DFT results

rhombohedral Ge2HfRu4Ti (space group #166) was studied in r2SCAN, where its calculated density equals 11.19 g/cm³, its energy relative to the most stable decomposition products equals 7 meV atom⁻¹ and its E_coh equals 6.22 eV atom⁻¹.
Within r2SCAN, the cubic AlMoRe2 (110) surface (space group #225) is found to have a surface energy per unit area of 2.77 J m⁻².
BiAlSn6O16 (space group C2/m) was studied in r2SCAN, where its shear modulus equals 94 GPa and its modulus of elasticity in tension equals 244 GPa.
the cubic FeTcV2 (110) surface (space group #225) was studied in r2SCAN, where its surface energy per unit area equals 2.66 J m⁻².
tetragonal Nb8O12Rb3 (space group #107) was studied in r2SCAN (remark: the magnetic order is undecided), where its maximum local magnetic moment equals 0.17 μB, its saturation magnetization equals 0.03 T and its absolute spin polarisation at the Fermi level equals 2 %.
A neutral vacancy on the O sublattice in orthorhombic Ca2O8TeW (space group #30) was studied in r2SCAN, where its total magnetic moment change ΔM upon vacancy formation equals 0.00 μB.
The (101) surface of ScCoSi (space group Pnma) was studied in RPBE, where its RPBE E_ads(N2, molecular) equals -0.95 eV.
Within r2SCAN+rVV10, SrThBi2 (space group R-3m) is found to have a ΔEf of -1.02 eV atom⁻¹.
triclinic BGeNaO8Si2 (space group #2) was studied in G₀W₀@r2SCAN, where its calculated G₀W₀ gap equals 8.17 eV.
When MgO6Sb2 (P42/mnm) is measured, the band gap is 4.05 eV (powder, UV-vis diffuse reflectance). trigonal MgO6Sb2 (space group #162) was studied in HSE06, where its calculated band gap Eg equals 4.23 eV.
Within r2SCAN+rVV10, triclinic Al4F30In4MgNi (space group #2) is found to have an average volume per atom of 11.7 Å³/atom.
KNaSn2O2F6 (space group Pnma) was studied in HSE06, where its ΔEf equals -2.47 eV atom⁻¹.
monoclinic BeCd2Te3 (space group #14) was studied in HSE06 with spin-orbit coupling where it matters, at 300 K, where its HSE06 hole DOS mass equals 0.64 m0.
trigonal Hf2NPb2 (space group #164) was studied in r2SCAN, where its calculated density equals 12.05 g/cm³, its energy relative to the most stable decomposition products equals 58 meV atom⁻¹, its E_coh equals 5.40 eV atom⁻¹ and its electronic density of states at the Fermi level N(EF) equals 0.27 per eV per atom.
Within r2SCAN, MgPt2Zn (space group I4/mmm) is found to have a bulk elastic modulus of 165 GPa.
tetragonal In3Ru2 (space group #139) was studied in r2SCAN+rVV10, where its magnetization M equals 0.00 μB per atom.
Within r2SCAN+rVV10, K19BaO(CN2)8F3 (space group C2) is found to have a ΔEf of -0.99 eV atom⁻¹.
Within r2SCAN+rVV10, a neutral vacancy on the O sublattice in monoclinic AsCsO3 (space group #14) is found to have a total magnetic moment change ΔM upon vacancy formation of 0.00 μB.
Within r2SCAN+U, orthorhombic AcO3Ru (space group #62) is found to have a shear modulus of 56 GPa and a modulus of elasticity in tension of 151 GPa.
Within r2SCAN, the trigonal CuInO4Zn2 (10-10) surface (space group #164) is found to have an IP of 4.69 eV.
In the lab, CdS (F-43m) shows a volume of 24.81 Å³/atom (diffraction). monoclinic CdS (space group #12) was studied in r2SCAN+rVV10, where its average volume per atom equals 27.9 Å³/atom.
Within r2SCAN, La2HfRuO6 (space group P21/c) is found to have a shear modulus of 58 GPa and a modulus of elasticity in tension of 157 GPa.
Within learned potential, on a structure that it relaxed and DFT didn't, the (110) surface of C11b NbSi2 (space group I4/mmm) (slab: large) is found to have an E_ads(H) from an ML potential on its own relaxed geometry without DFT relaxation of -0.12 eV.
Within r2SCAN+rVV10, monoclinic AuCs5I4 (space group #12) is found to have an average volume per atom of 45.2 Å³/atom.